DFT results

Calculations on trigonal Ba3Pb2Al2O10 in P-3m1, No. 164 with DFT-r2SCAN yield a volume of 17.5 Å3/atom.
Calculations on monoclinic Li4In in C2/m, No. 12 with DFT-r2SCAN yield a volume of 18.5 Å3/atom.
With DFT-PBE, we obtain for spinel CuIr2S4 a volume of 17.4 Å3/atom. When it is measured, the volume is 17.05 Å³/atom (295 K, diffraction).
Calculations on Nb5VSn2 in P-4m2 (no spin) with DFT-PBE yield a volume of 18.3 Å3/atom.
Calculations on Ca3La4Rh3 in I-43d with DFT-r2SCAN yield a volume of 28.5 Å3/atom.
With DFT-PBEsol, we obtain for pyrite-type RhTe2 a volume of 22.1 Å3/atom. When RhTe2 (Pa-3) is measured, the volume is 22.27 Å³/atom (diffraction).
With DFT-r2SCAN, we obtain for monoclinic K2FeSiO4 in Pc, No. 7 a volume of 14.5 Å3/atom.
Calculations on rhombohedral Cs6MgP2Te in R-3m, No. 166 with DFT-PBE yield a volume of 51.1 Å3/atom.
With r²SCAN+U, we obtain for rhombohedral Fe3VO7 in R3m, No. 160 a volume of 12.4 Å3/atom.
Calculations on orthorhombic K3BO3 in Cmcm, No. 63 with DFT-PBE yield a volume of 19.7 Å3/atom.
With r²SCAN+rVV10, we obtain for Cs2Sn2S5 in C2 a volume of 30.7 Å3/atom.
With DFT-r2SCAN, we obtain for orthorhombic VOsP in Pnma, No. 62 (no spin) a volume of 13.2 Å3/atom.
Calculations on tetragonal SrU2S4 in I-42d, No. 122 with DFT-PBE yield a volume of 21.8 Å3/atom.
Calculations on Be3Al2Si5C8 in P3m1 with DFT-r2SCAN yield a volume of 9.6 Å3/atom.
With r²SCAN+rVV10, we obtain for monoclinic Fe(OH)Cl2·H2O in P21, No. 4 a volume of 13.3 Å3/atom.
Calculations on CoNiAl2 in P4/mmm with DFT-r2SCAN yield a volume of 11.7 Å3/atom.
With DFT-r2SCAN, we obtain for rhombohedral LiNi3Fe2O8 in R-3m, No. 166 a volume of 9.6 Å3/atom.
With DFT-r2SCAN, we obtain for monoclinic Li5YS4 in P21/m, No. 11 a volume of 18.2 Å3/atom.
Calculations on trigonal CsRbKP in P-3m1, No. 164 with DFT-r2SCAN yield a volume of 40.1 Å3/atom.
With r²SCAN+rVV10, we obtain for rhombohedral La2SCl2 in R-3m, No. 166 a volume of 27.8 Å3/atom.
With r²SCAN+rVV10, we obtain for orthorhombic Rb2InBr5 in Cmcm, No. 63 a volume of 37.0 Å3/atom.
With DFT-PBE, we obtain for tetragonal ZrVGe in I4/mmm, No. 139 a volume of 17.0 Å3/atom.
Calculations on Zr3V4Ge4 in I4/mmm with DFT-PBEsol yield a volume of 16.1 Å3/atom.
With DFT-r2SCAN, we obtain for orthorhombic Ta2NbN in C2221, No. 20 a volume of 14.8 Å3/atom.